First-principles data

Q: What does r²SCAN+rVV10 give for K2MgZr2Se6 (space group C2/m)?
A: The energy above hull is 0.0 meV/atom, the cohesive energy is 4.48 eV/atom and the density is 4.15 g/cm³.

Q: What does r2SCAN meta-GGA give for TiNb3C4 (space group Cmmm)?
A: The resistivity times mean free path along worst axis is 9.25 ×10⁻¹⁶ Ω m².

Task: estimate the r²SCAN+rVV10 result for K2Zn2BiSb (space group P-6m2).
Answer: calculated band gap 0.1 eV

Task: estimate the HSE06 hybrid DFT result for ZnCoPu2O8 (space group Cmmm).
Answer: calculated least direct gap 1.99 eV

Task: estimate the r2SCAN meta-GGA result for Fr2KBiF6 (space group Fm-3m).
Answer: calculated least direct gap 5.57 eV, calculated band gap with spin-orbit coupling 4.48 eV and calculated least direct gap with spin-orbit coupling 4.59 eV

Q: What does r2SCAN meta-GGA give for Fe2Co3Ga (space group P-3m1)?
A: The bulk modulus is 209 GPa.

Q: What does r²SCAN+rVV10 give for In3Te (space group Imma)?
A: The electrons per atom (filled shells, In 5s) is 1.3, the band centre from the Fermi level (filled shells, In 5s) is -5.02 eV, the electrons per atom (filled shells, In 5p) is 1.7, the electrons per atom (filled shells, Te 5s) is 1.7, the band centre from the Fermi level (filled shells, Te 5s) is -11.60 eV and the electrons per atom (filled shells, Te 5p) is 4.2.

Q: What does r²SCAN+rVV10 give for K6TeBr4 (space group Cmcm)?
A: The field gradient Vzz (Te) is -11.5 ×10²¹ V/m² and the field gradient's asymmetry (Te) is 0.37.

Q: What does r2SCAN meta-GGA give for Nb5C2 (space group C2/c)?
A: The interband ε2 (3 eV) is 17 and the interband ε2 (5 eV) is 12.

Task: estimate the r2SCAN meta-GGA result for Ba2Zn5In3 (space group P-4m2).
Answer: electrons per atom (filled shells, Ba 5p) 6.0, band centre from the Fermi level (filled shells, Ba 5p) -13.74 eV, electrons per atom (filled shells, Zn 3d) 10, band centre from the Fermi level (filled shells, Zn 3d) -7.42 eV, electrons per atom (filled shells, In 5s) 1.3 and band centre from the Fermi level (filled shells, In 5s) -5.59 eV

Task: estimate the r2SCAN meta-GGA result for Y2TiPt3Ga4 (space group P-4m2).
Answer: formation energy -0.9 eV per atom

Task: estimate the r2SCAN meta-GGA result for Sr2PtGeN (space group P2_1/m).
Answer: elastic constant (C46) -2.4 GPa

Task: estimate the HSE06 hybrid DFT result for Sr3FeRhO6 (space group R-3c).
Answer: calculated least direct gap 2.73 eV

Q: What does r²SCAN+rVV10 give for Cs2RbTlI4 (space group P2/m)?
A: The distance to the next valence band is 0.43 eV.

Q: What does r²SCAN+rVV10 give for NaLi5At6 (space group C2/m)?
A: The nearest neighbours (Li–At) is 3.02 Å and the nearest neighbours (Na–At) is 3.20 Å.

Q: What does r2SCAN meta-GGA give for Ba2Pd4AgIn3 (space group P-4m2)?
A: The width of hyperbolic range is 0.00 eV and the mean interband ε2 from 800 to 2500 nm is 34.

Task: estimate the r²SCAN+U result for CoF3 (space group C2/c).
Answer: volume 12 Å³ per atom
Experimentally, CoF3 (R-3c) has a volume of 12.09 Å³/atom (diffraction).

Task: estimate the HSE06 hybrid DFT result for LiCrAmF6 (space group P21/c).
Answer: calculated band gap 0.5 eV

Q: What does r²SCAN+rVV10 give for RbV2PS10 (space group Pc)?
A: The magnetic moment is 0.0 μB per atom.

Task: estimate the r2SCAN meta-GGA result for MgMnB4 (space group P6/mmm).
Answer: volume 9 Å³ per atom

Q: What does r2SCAN meta-GGA give for SnTe3O8 (space group Ia-3)?
A: The bulk modulus is 33 GPa.

Task: estimate the r2SCAN meta-GGA result for Zr4C2BiAs (space group P-6m2).
Answer: formation energy -1.0 eV per atom

Q: What does r²SCAN+rVV10 give for Cs6K3AlSb4 (space group P6_3/mmc)?
A: The gap slope with pressure is 148 meV/GPa, the calculated gap slope with log volume is -2.35 eV, the calculated least direct gap slope with log volume is -2.35 eV and the hydrostatic bulk modulus is 15.9 GPa.

Q: What does r2SCAN meta-GGA give for Rh2Zn6Ga (space group C2/m)?
A: The reflectance (450 nm) is 49 %, the reflectance (550 nm) is 51 %, the reflectance (633 nm) is 51 % and the reflectance (650 nm) is 52 %.